DFT results

When In2PAs [I-42d] (+1.5% uniaxial strain along [001], other dimensions held) is calculated with HSE06, the calculated bandgap energy is 0.5 eV.

When CaSnO3 [R-3] (at 12 GPa) is calculated with PBE+D3(BJ), the mean atomic volume is 13 Å³/atom. Measurements on CaSnO3 (R-3) at ambient pressure find a volume of 13.29 Å³/atom (diffraction).

When zinc-blende GaP [F-43m] is calculated with PBE, the mean atomic volume is 21 Å³/atom. Experiment gives it a volume of 20.24 Å³/atom (diffraction).

We ran PBE on tetragonal RbNaHI [P4mm] and found that its density is 2.792 g/cm3, its mean distance to the closest neighbouring atom is 2.685 Å, its cell length a is 4.342 Å, its length of lattice vector c is 7.456 Å and its average Rb-site bond length (4 nearest neighbors) is 3.130 Å.